DFT results

SevenNet-0 (machine-learned potential) gives BaSrNbTiO6 [#123] (2/2 superlattice) a cell volume per atom of 13.4 Å³/atom.
PET-OMAD-S (machine-learned potential) gives ordered Al0.5Ga0.5As0.5Sb0.5 [#6] (1/1 superlattice) a cell volume per atom of 25.8 Å³/atom.
rev-vdW-DF2 gives Ge4SSe2Te [Pm] a cell volume per atom of 24.3 Å³/atom.
Stillinger-Weber (force field) gives ordered CdTe0.25S0.25Se0.5 [#156] (1/1 superlattice) a cell volume per atom of 28.4 Å³/atom.
r2SCAN+D3(BJ) predicts that ordered Sn0.5Ge0.5S0.75SeTe0.25 [#156] (4/4 superlattice) has a cell volume per atom of 23.9 Å³/atom.
MACE-MPA-0 (machine-learned potential) predicts that AlCNi3 [#221] has a cell volume per atom of 10.7 Å³/atom.
r2SCAN+D3(BJ) predicts that TaWS2Se2 [#6] has a cell volume per atom of 20.1 Å³/atom.
PET-OMat-S (machine-learned potential) gives AgMnO2 [#194] (remark: doubtful: it relaxed to a cell whose proportions differ from the given one's by over 8%) a cell volume per atom of 13.0 Å³/atom.
GGA-PBEsol predicts that CoFe [#187] has a cell volume per atom of 10.0 Å³/atom. Measurements on CoFe (Pm-3m) find a volume of 11.66 Å³/atom (diffraction).
MEAM (force field) predicts that NiPd [P4/mmm] (3 + 3 superlattice) has a cell volume per atom of 12.9 Å³/atom.
PET-MAD-S 1.6 (machine-learned potential) predicts that HfTiB2 [Pmc21] has a cell volume per atom of 11.8 Å³/atom.
PET-OMat-S (machine-learned potential) predicts that Ti2NbVCr2N6 [P3m1] (1 + 1 superlattice) has a cell volume per atom of 9.4 Å³/atom.